At the r2SCAN meta-GGA level, Hf3Al3C5 [P63/mmc] (+1% biaxial strain in the (0001) plane) shows a V/N of 12.1 Å³ per atom. At the PBE+SOC level, C15 NbCr2 [Fd-3m] (ε_biax = +2.4% in the (001) plane) shows a density of states within about 0.2 eV of the Fermi energy of 1.044 states/eV per atom. According to rVV10, monoclinic MoS3 [P21/m] has a mean first-shell distance ⟨R⟩ for the S site of 2.291 Å. According to MS2, rhombohedral Y2Sc2GaN5 [R3m] (ε_biax = -1% in the (0001) plane) has a calculated direct band gap of 1.371 eV. At the DFT (PBEsol) level, hexagonal AgMg3 [P63/mmc] (constrained to the AgPb3 lattice) (remark: doubtful) shows a density of states within about 0.2 eV of the Fermi energy of 0.404 states/eV per atom. According to MACE-MPA-0 (machine-learned potential), hexagonal AuCuSn2 [P-6m2] has a bulk modulus K of 70 GPa. At the DFT (PBEsol) level, orthorhombic HfZrTi2N4 [Pmmm] (ε_biax = +1.2% in the (100) plane) shows a unit-cell edge length a of 3.084 Å, a lattice constant b of 4.436 Å, a unit cell dimension c of 6.291 Å, a mass density of 8.133 g/cm^3, a mean nearest-neighbour distance of 2.192 Å and a minimum first-shell coordination distance d_min of Hf of 2.179 Å. At the rev-vdW-DF2 level, Sn2Sb2Te5 [R3m] (+2% biaxial strain in the (0001) plane) shows a strain energy of 4.862 meV per atom and a mean in-plane stress (negative in compression) of 1.146 GPa. At the rigid-ion Morse (force field) level, tetragonal Ba3Zr2TiO9 [P4/mmm] (remark: without LO-TO splitting) shows a highest-frequency Γ mode without LO–TO splitting of 851 cm⁻¹. According to DFT (PBEsol), YTaO4 [P-4m2] has a V/N of 11.2 Å³ per atom. Measurements on YTaO4 (P2/c) find a volume of 12.25 Å³/atom (diffraction). According to DFT (PBEsol), orthorhombic TlTaS3 [Pnma] (under uniaxial strain of +2.25% in the [100] direction) has a strain energy of 0.652 meV per atom and a uniaxial stress σ (positive in tension) of 0.494 GPa. At the WC level, antifluorite K2SnCl6 shows an electron band mass of 0.47 mₑ. According to GFN1-xTB (tight binding), rhombohedral SiC [R3m] has a density of states within about 0.2 eV of the Fermi energy of 0.142 states/eV per atom. At the DFT-LDA level, trigonal Cd3H4O5 [P-3m1] shows a calculated VBM–CBM gap of 0.84 eV. At the DFT (PBEsol) level, cubic RhAl3 [Pm-3m] (under uniaxial strain of -1% in the [111] direction) shows a V/N of 14.2 Å³ per atom. At the DFT (PBEsol) level, Zr4Al2CN [P-3m1] shows a mass density of 5.578 g/cm^3, a mean nearest-neighbour distance of 2.444 Å, a unit-cell edge length a of 3.264 Å, a unit cell dimension c of 14.35 Å and an average distance from the Zr site to its 3 nearest neighbors of 2.262 Å. At the PET-OMAD-S (machine-learned potential) level, ScTaC2 [R-3m] (+1.6% biaxial strain in the (0001) plane, other dimensions held) (remark: without LO-TO splitting) shows a highest-frequency Γ mode without LO–TO splitting of 703 cm⁻¹. At the r2SCAN meta-GGA level, ZrGeSi4N8 [Pm] shows an electron band mass of 0.92 mₑ. At the LAK level, tetragonal PdCu2AuSn2 [I4mm] shows a density of states within about 0.2 eV of the Fermi energy of 0.267 states/eV per atom. According to revTPSS, wurtzite CdS (ε_biax = -2.4% in the (0001) plane) has a strain energy of 7.947 meV per atom and a mean in-plane stress (negative in compression) of -2.068 GPa. At the DFT (PBE) level, Au2BC2 [I4/mmm] shows a V/N of 14.6 Å³ per atom. At the DFT-LDA level, InGaO3 [R32] (-2.4% biaxial strain in the (0001) plane) shows a calculated direct band gap of 1.595 eV. When unstrained InGaO3 (β-Ga2O3 type, C2/m) is measured, the band gap is 3.3 eV (approximate). At the RPBE level, trigonal CoIr2Si6 [P-3m1] shows a calculated VBM–CBM gap of 0.00 eV. At the DFT (PBEsol) level, trigonal BeZnSeTe [P3m1] (ε_biax = +3% in the (0001) plane) shows a calculated VBM–CBM gap of 1.25 eV. At the MS2 level, a sheet of MgBr2 shows a VBM depth below vacuum of 7.67 eV. According to DFT (PBE), orthorhombic SnSi4C5 [Imm2] (ε_biax = -4.5% in the (001) plane) has a strain energy of 60.29 meV per atom and a mean in-plane stress (negative in compression) of -19.82 GPa. At the DFT (PBE) level, tetragonal NiCuAl [I4mm] shows a V/N of 12.2 Å³ per atom. At the DFT (PBE) level, hexagonal TiAl [P-6m2] (ε_biax = +1.6% in the (11-20) plane) shows a calculated VBM–CBM gap of 0.00 eV. Measurements on unstrained TiAl (P4/mmm) find a band gap of 0 eV (metallic, no gap). At the PBE+D4 level, CuInTe2 [C2/m] (+0.5% biaxial strain in the (100) plane) shows a calculated VBM–CBM gap of 0.00 eV. In the lab, unstrained CuInTe2 (I-42d) shows a band gap of 1.06 eV. At the DFT (PBE) level, Fe2NiB [Pnma] shows a maximum local spin moment of 2.060 μ_B. At the DFT (PBEsol) level, L21 MnCo2Ge shows a mass density of 9.024 g/cm^3, a mean nearest-neighbour distance of 2.448 Å, a unit-cell edge length a of 5.653 Å and an average distance from the Mn site to its 8 nearest neighbors of 2.448 Å. Experiment gives it a = 5.743 Å (L2_1 Heusler, bulk). At the optB88-vdW level, Ag3Sn [Pm-3m] shows a V/N of 19.6 Å³ per atom. In experiments on Ag3Sn (Pmmn), the volume is 18.49 Å³/atom (diffraction).